Simulation summary

We ran PBEsol on rhombohedral MgSnAs2 [No. 160] (uniaxially strained by -1.5% along [0001]) (remark: doubtful) and found that its DOS within ~0.2 eV of E_F is 0.067 states/eV per atom.
We ran PBE on tetragonal Li2InCl5 [No. 87] and found that its m_e* is 1.03 m_0.
When tetragonal BaSrZr2O6 [No. 123] is calculated with HSE06@PBE, the calculated E_g (direct) is 5.429 eV.
We ran LDA on 3R-MoSe2 [R3m] (-3% biaxial strain in the (0001) plane) and found that its softest optical mode frequency at q = 0 (negative if unstable) is 174.2 cm-1.
We ran SevenNet-l3i5 (machine-learned potential) on monoclinic ScCu3In2O6 [No. 12] and found that its softest optical mode frequency at q = 0 (negative if unstable) is 60.59 cm-1.
We ran PBE on trigonal Cd2HgZnS4 [No. 156] (+0.8% equibiaxial strain in (0001)) and found that its cell volume per atom is 25 Å³/atom.
We ran PBEsol on hexagonal TaMoS4 [No. 187] (+1.5% equibiaxial strain in (0001)) and found that its DOS within ~0.2 eV of E_F is 0.399 states/eV per atom.
We ran PBEsol on trigonal Ti3Fe6Sn2C [No. 164] and found that its DOS within ~0.4 eV of E_F is 0.600 states/eV per atom.
We ran PBEsol on Li5Cl4Br [I4/mmm] (at 4 GPa) and found that its cell volume per atom is 15 Å³/atom.
We ran HSE06 on orthorhombic monostrontium ruthenate (SrRuO3) [No. 74] and found that its magnetization M is 0.4 Bohr magnetons per atom. Experiment gives SrRuO3 (GdFeO3-type orthorhombic perovskite, Pnma) a saturation moment per atom of 0.32 μB (approximate).
When Se [Pmc21] (at 1.5 GPa) is calculated with LDA (remark: doubtful), the Fermi-surface average of v_F is 11.71 10⁵ m/s.
We ran PBE on Zn2SnGeO6 [R3] (remark: doubtful) and found that its directionally averaged hole effective mass (harmonic mean) is 2.759 m_0.
We ran MACE-MPA-0 (machine-learned potential) on trigonal MgCd2Zn3O6 [No. 156] and found that its C44 is 23.65 GPa.
We ran HSE06@PBE on monoclinic ordered Sn0.125Si0.875 [No. 6] (-1% equibiaxial strain in (001)) and found that its calculated energy gap is 0.7 eV.
We ran PBE on rhombohedral Sc2InGaO6 [No. 146] (uniaxially strained by -3% along [0001], zero transverse strain) and found that its m_e* is 0.40 m_0.
We ran PBEsol on Ba2Bi2O2Se3 [C2/m] (+0.75% uniaxial strain along [010]) and found that its calculated energy gap is 1.2 eV.
When trigonal VHfTaS6 [No. 156] is calculated with PW91, the DOS within ~0.2 eV of E_F is 0.350 states/eV per atom, the spin polarisation of the electronic states near the Fermi level is 37.95 % and the maximum site-projected spin moment is 1.074 μB.
We ran rev-vdW-DF2 on hexagonal germanium(II) telluride (GeTe) [No. 194] and found that its formation energy is 0.0 eV per atom. When GeTe (R3m) is measured, the formation enthalpy is -49.6 kJ/mol (at 298 K).
We ran GFN1-xTB (tight binding) on monoclinic Co2PtNiSi4 [No. 6] (-1% equibiaxial strain in (001)) (remark: doubtful: it relaxed to a cell whose proportions differ from the given one's by over 8%) and found that its cell volume per atom is 14 Å³/atom.
We ran PBEsol on 4H-ZnS [P63mc] (started as P63mc (form 2)) and found that its calculated energy gap is 2.1 eV. Measurements on ZnS (P63mc) find a band gap of 3.85 eV (4H).
When tetragonal Ba4PbTi5O15 [No. 123] (uniaxially strained by -1.5% along [110]) is calculated with r2SCAN, the cell volume per atom is 13 Å³/atom.
When orthorhombic MoW2Se9 [No. 65] is calculated with HSEsol, the calculated energy gap is 0.0 eV.
When HInO2 [Pnnm] (on the lattice of HGaO2) is calculated with r2SCAN (remark: without LO-TO splitting), the highest phonon wavenumber at q = 0 (without LO–TO splitting) is 1589 cm-1.
When Ga8TeSe7 [P3m1] is calculated with r2SCAN+rVV10 (remark: doubtful: it includes the strain energy of another functional's geometry), the formation energy is -0.6 eV per atom.